First-principles data

DFT-r2SCAN run on IrCa3Si3 (space group Imm2) finished: mean atomic volume = 22.8 Å^3/atom
DFT-HSE06 run on pyrochlore yttrium dititanate finished: mean atomic volume = 11.6 Å^3/atom; vs measured: volume 11.70 Å³/atom (293 K, diffraction)
r2SCANh run on In5P3Te3 (space group Cm) finished: mean atomic volume = 30.1 Å^3/atom
DFT-r2SCAN run on β-zinc orthoarsenite finished: mean atomic volume = 15.4 Å^3/atom; vs measured: volume 15.22 Å³/atom (120 K, diffraction)